1. cubic AuPbSb (No. 216): r2SCAN volume 27 Å³/atom
2. monoclinic ordered PbS0.5Se0.25Te0.25 (No. 12): PET-OMat-S (machine-learned potential) volume 30 Å³/atom
3. monoclinic Cd2Mg2HgZnS6 (No. 8): HSE06 volume 24 Å³/atom
4. trigonal Al2GaN3 (No. 164): LDA volume 8 Å³/atom
5. trigonal AgZrSe2 (No. 164): HISS volume 22 Å³/atom
6. orthorhombic CaPtGe (No. 44), at 4.5 GPa: PBEsol volume 19 Å³/atom; vs measured: CaPtGe (Pnma) at ambient pressure: volume 19.59 Å³/atom (diffraction)
7. tetragonal Sr4GeSe5 (No. 79): r2SCAN volume 30 Å³/atom
8. orthorhombic ordered Mo0.5W0.5TiSi2 (No. 25): r2SCAN volume 15 Å³/atom
9. tetragonal SnPb5Si2 (No. 82): rev-vdW-DF2 volume 36 Å³/atom
10. monoclinic LaInSeS (No. 6): TM volume 25 Å³/atom
11. monoclinic ordered Al0.25In0.75Sb0.25As0.75 (No. 6): HSE06 volume 28 Å³/atom
12. orthorhombic La2Ni8AlSi (No. 71): r2SCAN volume 14 Å³/atom
13. orthorhombic V2WSi6 (No. 21): r2SCAN volume 13 Å³/atom
14. rhombohedral B3AlP2As2 (No. 160): PET-MAD-S 1.6 (machine-learned potential) volume 15 Å³/atom
15. rhombohedral In3Al2P4Bi (No. 160): WC volume 26 Å³/atom
16. monoclinic TiPtSSe3 (No. 6), +0.75% biaxial strain in the (100) plane: BEEF-vdW volume 23 Å³/atom
17. trigonal In5AlP4As2 (No. 156): r2SCAN volume 26 Å³/atom
18. Cd3HgS4 (P-43m): HSE06 volume 26 Å³/atom
19. Pt5Au (P4/mmm), +1.2% biaxial strain in the (001) plane: SevenNet-0 (machine-learned potential) volume 16 Å³/atom
20. orthorhombic YGa2AlN4 (No. 25): HISS volume 12 Å³/atom
21. monoclinic ordered K0.5Rb0.5AlS2 (No. 6): SG4 volume 30 Å³/atom
22. trigonal Li3LuSc2Te6 (No. 162): LDA volume 24 Å³/atom
23. tetragonal BSi2As (No. 122), -0.5% biaxial strain in the (100) plane: LDA volume 16 Å³/atom
24. monoclinic HfH2SeS (No. 12): SevenNet-0+D3(BJ) (machine-learned potential) volume 17 Å³/atom